Crystal, Symmetry, Case, Theory, Volume [Å³ per atom], expt.
Pb2TiReO6, Fm-3m, -, PBEsol, 12.3, -
Co₂Ni₃Si₁₀, Immm, -3% uniaxial strain parallel to [100], r2SCAN, 12.5, -
Ga2AlBN4, P3m1, at 6 GPa, PBEsol, 9.5, -
NbMoCN, P3m1, "P3m1 configuration, 25% heteroatomic pairs", PBE, 10.5, -
NiAs-type MnTe, -, antiferromagnetic order between adjacent (0001) planes, PBEsol, 22.6, MnTe (P63/mmc): volume 25.20 Å³/atom (diffraction)
NbGe, F-43m, -, r2SCAN, 24.7, -
ordered MoS₁.₅Se₀.₅, Pmn2₁, (010) in-plane biaxial strain of +3%, PBE+D3(BJ), 18.8, -
SrMnTiSe₄, Imma, (001) in-plane biaxial strain of +3%, PBEsol, 25.7, -
TaNiSi, F-43m, -, WC, 14.8, -
ordered Ba₀.₅Sr₀.₅TiO₃, I4mm, (100) in-plane biaxial strain of -2%, rigid-ion Morse (force field), 12.1, -
FeCoB, Pbcm, +1.5% uniaxial strain parallel to [001], MACE-MPA-0 (machine-learned potential), 8.8, -
PbSiPAs, R3m, -, LDA, 26.6, -
Ba₂SrZr₂SnO₉, P3m1, (0001) in-plane biaxial strain of -1%, MACE-MPA-0 (machine-learned potential), 14.7, -
GaAl₂P₂Sb, P3m1, -, PBEsol, 23.1, -
Ga₃AsBi₂, P3m1, -, revPBE, 31.7, -
Fe3PtNi4, P4/mmm, -0.5% uniaxial strain along [001], MACE-MPA-0 (machine-learned potential), 12.0, -
CdHgZnS₃, P3m1, -, MACE-MPA-0 (machine-learned potential), 24.5, -
layered hexagonal AlN, P6₃/mmc, -, PBE, 9.9, AlN (P63mc): volume 10.43 Å³/atom (diffraction)
Ge3Sn, Fm-3m, -, PET-OMat-S (machine-learned potential), 21.7, -
ordered Cd₀.₂₅Zn₀.₇₅Te, Cm, (001) in-plane biaxial strain of -2.25%, PET-OMat-S (machine-learned potential), 30.4, -
HfTiSi2, P21/m, -, PBEsol, 15.7, -
RuCoSi₄, P4/mmm, -, PBE, 13.9, -
ordered Sn₀.₅Ge₀.₅, Imm2, -, LDA, 28.4, -
Ga₅AlN₆, Cm, (100) in-plane biaxial strain of +1.5%, PET-MAD-S 1.6 (machine-learned potential), 11.4, -